With r2SCAN+D3(BJ)-ATM, we obtain for orthorhombic BaMgF4 [Cmc21] a calculated energy band gap of 8.00 eV. In the lab, BaMgF4 (Cmc21) shows an optical gap of 9.5 eV (absorption onset from transmission and excitation spectra).
With HSE12s, we obtain for NbMnRuIr [F-43m] (+0.5% biaxial strain in the (111) plane) a volume per atom of 15.1 A^3/atom.
With PET-MAD-S 1.6 (machine-learned potential), we obtain for ZnCd2SSe2 [P3m1] (remark: without LO-TO splitting) a maximum zone-center phonon frequency (no LO-TO splitting) of 232 cm-1.
With hybrid DFT (HSE06), we obtain for tetragonal La2SrIn [P4/mmm] a volume per atom of 37.1 A^3/atom.
With PBE0, we obtain for orthorhombic InAl3Sb4 [Pmm2] (+0.8% uniaxial strain along [100]) a calculated lowest direct bandgap of 2.284 eV.
Calculations on cubic Nb3Pd [Pm-3n] with DFT (r2SCAN) (remark: doubtful) yield a room-temperature resistivity of 211.3 μΩ-cm.
With DFT (r2SCAN), we obtain for Sc4Fe3RuIn4 [Imm2] (remark: doubtful: the cell isn't fully relaxed) an E_f of -0.22 eV atom⁻¹.
Calculations on tetragonal MgNi2Ga [P4/mmm] with SevenNet-l3i5 (machine-learned potential) yield an E_f of -0.34 eV atom⁻¹.
Calculations on rhombohedral GaAl2B2As5 [R3m] with hybrid DFT (HSE06) yield a volume per atom of 19.1 A^3/atom.
Calculations on Rb2VCl3F [Immm] (+2.4% uniaxial strain along [001]) with mBEEF (remark: not the ground state) yield a magnetization M of 0.43 μB per atom.
Calculations on rhombohedral SrMgBr2 [R-3m] with LDA (VWN) yield a calculated energy band gap of 0.54 eV.
Calculations on CsLi2Sb [Pmmn] with rMS-RPBEl (remark: doubtful: the cell isn't fully relaxed) yield an E_f of -0.56 eV atom⁻¹.
With DFT (PBEsol), we obtain for tetragonal Ti3HfCN3 [P4mm] an E_f of -1.67 eV atom⁻¹.
Calculations on orthorhombic TaPt2 [Cmcm] (+3% shear strain between [001] and [100]) with hybrid DFT (HSE06) yield a lowest zone-center optical phonon frequency (negative if imaginary) of 49.08 cm-1.
Calculations on trigonal TiMnTe4 [P-3m1] (at 0.5 GPa) with r2SCAN+rVV10 yield a DOS within ~0.2 eV of EF of 0.494 states/eV per atom, a spin polarisation near the Fermi level of 52.42 % and a largest atomic spin magnetic moment of 3.602 μB.
Calculations on monoclinic ScGaAl2N4 [Pm] (-1% biaxial strain in the (100) plane) with PET-OMat-S (machine-learned potential) yield a volume per atom of 11.7 A^3/atom.
Calculations on GaAl2As3 [I-4m2] with DFT (r2SCAN) yield a lattice parameter a of 4.016 Å, a cell length c of 16.99 Å, a crystal density of 4.223 g/cm³, a mean NN distance of 2.455 Å, a distance from gallium to the closest atom in its first coordination shell of 2.459 Å and a maximum first-shell Ga–neighbour separation r_max of 2.459 Å.
With DFT (r2SCAN), we obtain for tetragonal AuAg4 [I4/m] (at 2.5 GPa) a DOS within ~0.2 eV of EF of 0.249 states/eV per atom.
Calculations on WAlO4 [C2/m] (-1% biaxial strain in the (001) plane) with r2SCAN+SOC yield a calculated lowest direct bandgap of 1.416 eV.
Calculations on tetragonal PdZr2 [I4/mcm] with PET-MAD-S 1.6 (machine-learned potential) yield a G_Hill of 24.30 GPa, an E_VRH of 68.11 GPa, an elastic stiffness constant C11 of 145.7 GPa, an elastic stiffness constant C12 of 109.4 GPa, an elastic stiffness constant C13 of 83.32 GPa and an elastic stiffness constant C33 of 195.1 GPa.
With HSE12s, we obtain for trigonal Sn2GeSi [P3m1] a DOS within ~0.2 eV of EF of 0.156 states/eV per atom and a mean Fermi velocity ⟨vF⟩ of 4.476 10⁵ m/s.
Calculations on orthorhombic KNaMgSiS4 [I222] with r2SCAN+D3(BJ)-ATM yield an E_f of -1.39 eV atom⁻¹.
Calculations on orthorhombic VMoN2 [Pnnm] with PET-MAD-S 1.6 (machine-learned potential) yield a lowest zone-center optical phonon frequency (negative if imaginary) of -225.8 cm-1.
With rigid-ion Morse (force field), we obtain for SiGeO4 [C2/c] an enthalpy of mixing ΔH_mix from the C2/c end members SiO2 and GeO2 of 10.24 meV/atom.
With hybrid DFT (HSE06), we obtain for trigonal Mg2Au3Sb [P-3m1] an E_f of -0.35 eV atom⁻¹.
With MACE-MPA-0 (machine-learned potential), we obtain for tetragonal Sc4CNO2 [I4/mmm] an elastic stiffness constant C44 of 131.4 GPa, an isotropic Poisson ratio (VRH) of 0.209, a polycrystalline longitudinal sound velocity of 9.210 km/s, an isotropic aggregate VS of 5.587 km/s and an elastic-constant Debye temperature TD of 812.3 K.
With M06, we obtain for Sc2S2Se [Immm] (-1% uniaxial strain along [001]) a calculated energy band gap of 2.86 eV.
With mBJ, we obtain for chalcopyrite ZnGeP2 [I-42d] a calculated energy band gap of 1.87 eV. Experimentally, ZnGeP2 (I-42d) has a band gap of 2.2 eV (chalcopyrite, 298 K).
Calculations on monoclinic SnPb5S2Te4 [Cm] with DFT (r2SCAN) (remark: without LO-TO splitting) yield a maximum zone-center phonon frequency (no LO-TO splitting) of 195 cm-1.
With hybrid DFT (HSE06), we obtain for Cu3Au-type NbIr3 (+1.5% biaxial strain in the (001) plane) a DOS within ~0.2 eV of EF of 0.245 states/eV per atom, a mean Fermi velocity ⟨vF⟩ of 7.998 10⁵ m/s, an elastic strain energy of 13.07 meV/atom and an average in-plane stress (tensile positive) of 9.246 GPa.
Calculations on MgSiO3 post-perovskite [Cmcm] with HISS yield a volume per atom of 8.0 A^3/atom. Experiment gives MgSiO3 (Pbca) a volume of 10.40 Å³/atom (diffraction).
With HSE06+D3(BJ), we obtain for trigonal Ti3Sn2S5Se5 [P3m1] (on the lattice of Hf3Sn2S5Se5) a calculated lowest direct bandgap of 0.615 eV.